First-principles data

compound  symmetry  system  method  remark  result  observed
BaIn2  P4/nmm  -  PET-OMAD-S (machine-learned potential)  -  cell volume per atom 33.2 Å³ per atom  -
ordered TlBr0.5I0.5  No. 123  -  DFT (PBEsol)  -  frequency of the lowest Γ-point optical mode (negative values denote imaginary frequencies) 14.26 cm^-1; average electronic part of the relative permittivity 5.964  -
NaSn2  Fd-3m  -  LAK  doubtful: it includes the strain energy of another functional's geometry  E − E(I4/mmm) 99.40 meV/atom  -
ordered In0.5Al0.5N  No. 8  -  HSE06@PBE  -  calculated direct band gap 2.278 eV  In0.5Al0.5N (alloy, wurtzite, P63mc): optical gap = 2.56 eV (film, sputtered on sapphire, degenerate n-type 10^20-10^21 cm-3, Burstein-Moss shifted)
A15 Nb3Sb  -  (001) plane strained biaxially by -1.2%  DFT (LDA)  -  calculated E_gap 0.00 eV  unstrained Nb3Sb (A15, Pm-3n): band gap = 0 eV (a metal, no gap)
ordered Na0.25Li0.75H  No. 47  (100) plane strained biaxially by +0.75%  GW (G₀W₀@PBE)  -  calculated direct band gap 5.473 eV  -
VZn2Al  No. 123  -  DFT (LDA)  -  frequency of the lowest Γ-point optical mode (negative values denote imaginary frequencies) 167.7 cm^-1  -
YPbPTe  No. 123  -  DFT (PBE)  -  frequency of the lowest Γ-point optical mode (negative values denote imaginary frequencies) -63.33 cm^-1  -
1T-titanium(IV) telluride  No. 164  -  PBE+D3(BJ)  -  cell volume per atom 25.1 Å³ per atom  volume = 26.76 Å³/atom (diffraction)
ordered In0.625Ga0.375S  No. 5  -  DFT (PBEsol)  -  S-site bond distance averaged over the first neighbor shell 2.580 Å  -
Ir2PtNiSi4  No. 6  (100) plane strained biaxially by -2%  SevenNet-0 (machine-learned potential)  -  elastic strain energy 8.480 meV/atom; average in-plane normal stress (+ tensile, − compressive) -4.680 GPa  -
Hf2Nb3  Fmmm  +0.75% biaxial strain in the (100) plane  DFT (PBE)  -  cell volume per atom 19.7 Å³ per atom  -
LuNi4Sn  No. 216  +1.5% biaxial strain parallel to (001), zero out-of-plane strain  DFT (PBE)  -  calculated E_gap 0.00 eV  -
HoAs (holmium monoarsenide)  No. 225  (110) plane strained biaxially by +1.5%  DFT (PBEsol)  not the ground state  ρ 8.279 g/cm³; average nearest-neighbor distance 2.878 Å; shortest bond length from Ho to its first coordination sphere 2.878 Å; maximum first-shell bond length around holmium 2.906 Å  -
Mg2TlZn  F-43m  -  PBEsol+D3(BJ)-ATM  -  average DOS within approximately ±0.2 eV of the Fermi level 0.414 states/eV per atom; mean Fermi speed 12.46 10⁵ m/s  -
Sr2HfTiO6  No. 99  +4.5% biaxial strain parallel to (001), zero out-of-plane strain  DFT (PBEsol)  -  average nearest-neighbor distance 2.115 Å; shortest bond length from Sr to its first coordination sphere 2.701 Å; maximum first-shell bond length around strontium 3.147 Å  -
SrZnH2F2  Cmmm  -  PBE+D2  doubtful: it includes the strain energy of another functional's geometry  formation enthalpy -1.54 eV atom⁻¹  -
YLuAl2O6  R3  -  DFT (PBEsol)  -  cell volume per atom 11.1 Å³ per atom  -
NaSrTa2O6  No. 65  +2% biaxial strain parallel to (001), zero out-of-plane strain  PET-OMAD-S (machine-learned potential)  doubtful  elastic strain energy 11.50 meV/atom; average in-plane normal stress (+ tensile, − compressive) 7.697 GPa  -
CSi3  No. 160  (0001) plane strained biaxially by +2.4%  optB86b-vdW  -  average DOS within approximately ±0.2 eV of the Fermi level 0.157 states/eV per atom; mean Fermi speed 5.145 10⁵ m/s  -
TaNb3Si3Ge  No. 6  -  DFT (PBEsol)  -  average DOS within approximately ±0.2 eV of the Fermi level 0.446 states/eV per atom  -
CoNiGeSi  P21  -  DFT (PBEsol)  -  average DOS within approximately ±0.2 eV of the Fermi level 0.474 states/eV per atom  -
In3AlPAs3  No. 160  (0001) plane strained biaxially by -0.75%  DFT (LDA)  -  cell volume per atom 25.2 Å³ per atom  -
SnRuAs2  No. 160  -  DFT (PBEsol)  -  lattice parameter a 4.027 Å; cell length c 20.20 Å; ρ 6.489 g/cm³; average nearest-neighbor distance 2.433 Å; shortest bond length from As to its first coordination sphere 2.358 Å; maximum first-shell bond length around arsenic 2.653 Å  -
ordered Ge0.75Si0.25  No. 166  shear strain of +1.5% between the [11-20] and [1-100] directions  LAK  -  calculated E_gap 0.73 eV  -
Ag3Sb  Pmm2  +3% shear strain between [001] and [010]  DFT (r2SCAN)  -  average nearest-neighbor distance 2.891 Å; shortest bond length from Ag to its first coordination sphere 2.870 Å; maximum first-shell bond length around silver 3.242 Å  -
In2GaAlSb4  No. 82  -  PBE+D3  doubtful: it includes the strain energy of another functional's geometry  formation enthalpy -0.14 eV atom⁻¹  -
Nd2Ru3Fe3Si4  No. 10  -  DFT (PBEsol)  -  average DOS within approximately ±0.4 eV of the Fermi level 1.706 states/eV per atom; spin polarization around the Fermi energy 31.71 %; max. atomic spin moment ms 2.834 μB  -
MgNi2O4  No. 70  -  SevenNet-l3i5 (machine-learned potential)  not the ground state  cell volume per atom 10.3 Å³ per atom  -
In2GaSb3  No. 156  -  PET-OMAD-S (machine-learned potential)  -  arithmetic mean of the Voigt and Reuss shear moduli 21.73 GPa; modulus of elasticity (Hill average) 55.87 GPa; elastic constant C11 75.73 GPa; elastic constant C12 28.42 GPa; elastic constant C13 24.74 GPa; elastic constant C33 83.04 GPa  -
TaWS4  Cm  -  optB86b-vdW  doubtful: it includes the strain energy of another functional's geometry  formation enthalpy -1.09 eV atom⁻¹  -
Au2In6Sn  No. 164  ordered P3m1 structure with 17% unlike-atom pairs  DFT (r2SCAN)  -  formation enthalpy -0.20 eV atom⁻¹  -